First-principles data

| Formula | Space group | Method | Computed electronic band gap [eV] | expt. |
|---|---|---|---|---|
| Th₂NaS₃ | C2/m | r2SCAN meta-GGA | 0.0 | - |
| InBr (indium(I) bromide) | Cmcm | r2SCAN+rVV10 | 1.0 | band gap 2.13 eV (single crystal, 2 K, wavelength-modulated absorption) |
| MgCaS₂ | R3̄m | DD-r2SCANH | 4.5 | - |
| chopinite Mg3(PO4)2 | P21/c | HSE06 hybrid DFT | 7.3 | - |
| Bi₂Sr₄O | P2₁/c | r2SCAN+rVV10 | 1.0 | - |
| Ga₃Mg₂S₆ | P1 | HSE06 hybrid DFT | 3.7 | - |
| Co36IrB35 | P1 | r2SCAN meta-GGA | 0.0 | - |
| AlLi₄CsAs₂S | Cmce | HSE06 hybrid DFT | 2.1 | - |
| ordered WSe₀.₅S₁.₅ | Pbcm | HSE06 hybrid DFT | 1.5 | - |
| CuN₂AsF₆ | Pna2₁ | HSE06 hybrid DFT | 4.5 | - |
| Zr₃Ca₄BaRb₆O₁₄ | C2 | an optimally tuned hybrid with spin-orbit coupling | 5.6 | - |
| Sn₅Sb₂Te₂ | P3̄m1 | HSE06 hybrid DFT | 0.0 | - |
| Cd₂MgAs₆O₁₈ | R3̄m | r2SCAN+rVV10 | 3.5 | - |
| Zn2SF2 | P42/nmc | HSE06 hybrid DFT | 3.5 | - |
| Ta₆HfMg₃O₂₀ | Cmm2 | HSE06 hybrid DFT | 4.6 | - |
| AlP (aluminum phosphide) | Pbam | HSE06 hybrid DFT | 2.6 | AlP (cubic, F-43m): band gap 2.4 eV (298 K) |
| BiGd₃O₆ | C2/m | HSE06 hybrid DFT | 2.8 | - |
| SrLaAgHgO4 | P2/m | HSE06 hybrid DFT | 3.6 | - |
| ZrSc₅N₄ | P2/m | r2SCAN+rVV10 | 0.0 | - |
| Tl₃VO₄ (thallium(I) orthovanadate) | P6₃ | HSE06 hybrid DFT | 3.4 | - |
| NbSnBaRbO₆ | F4̄3m | r2SCAN meta-GGA | 3.6 | - |
| Bi3(TeO6)(BO3) | P63 | HSE06 hybrid DFT | 4.0 | - |
| ordered Cd₀.₂Zn₀.₈Te | R3m | HSE06 hybrid DFT | 1.9 | - |
| In₂CuSbF₁₄ | P1̄ | HSE06+D3 | 2.8 | - |